Simulation summary

SiC (P-6m2), biaxially strained by +2.4% in the (0001) plane; r2SCAN+rVV10 (remark: doubtful); hole effective mass m_h* harmonically averaged over directions 0.736 m_e; vs observed: unstrained SiC (4H, P63mc): hole mass = 1 m_e (density-of-states)
calcium manganese telluride CaMnTe2 (C2/m); DFT-PBE; hole effective mass m_h* harmonically averaged over directions 0.391 m_e; maximum local spin moment 4.258 μB
Ga4Al2P3As3 (P3m1), uniaxial strain ∥ [11-20]: +0.5%; DFT (r2SCAN); strain averaged over the two transverse directions -0.110 %
DyPtBi (F-43m), -0.5% biaxial strain in the (001) plane; DFT-PBE; density 12.11 g/cm^3; mean nearest-neighbour distance 2.933 Å; shortest bond length from Dy to its first coordination sphere 2.933 Å; maximum distance from Dy to its first-shell neighbors 2.933 Å
copper gallium iodide CuGaI4 (I-4), biaxially strained by +1.5% in the (001) plane; DFT-PBE; calculated band gap E_g 1.55 eV
tantalum vanadium carbide TaVC2 (P-6m2), uniaxial strain ∥ [0001]: +1%; DFT-PBE (remark: doubtful); ⟨v_F⟩ 3.404 10⁵ m/s
AgNiAl3 (R3m); EAM (force field); minimum optical phonon frequency ω_min at the Γ point (imaginary modes negative) 65.25 cm^-1
A-site-ordered BaPrMn2O6; PBE+U; E_form -2.71 eV/atom
strontium hafnium zirconium oxide Sr2HfZrO6 (C2/m); PBE0@PBE; calculated band gap E_g 6.31 eV
SnGeSi14 (P-42m), +4.5% uniaxial strain along [001]; DFT (r2SCAN); strain energy E_s 17.04 meV/atom; tension-positive uniaxial stress 5.904 GPa
tantalum niobium vanadium nitride Ta2Nb3VN6 (P3m1), uniaxial strain ∥ [1-100]: +2%; PET-MAD-S 1.6 (machine-learned potential); mean atomic volume 10.6 Å³ per atom
CuGaSeTe (I212121); DFT-PBEsol; G_VRH 28.04 GPa; E_VRH 73.17 GPa
gamma-CuI (F-43m); PBEsol+U; mean atomic volume 26.5 Å³ per atom; vs observed: volume = 27.74 Å³/atom (diffraction)
potassium nickel chloride K2NiCl4 (P4/mmm); DFT-PBEsol (remark: doubtful); total (electronic + ionic) dielectric constant 5.0
SnSi5C2Ge4 (Pm); DFT-PBEsol; mean atomic volume 17.6 Å³ per atom
europium nickel arsenide EuNi2As2 (I4/mmm); SevenNet-l3i5 (machine-learned potential); mean atomic volume 17.1 Å³ per atom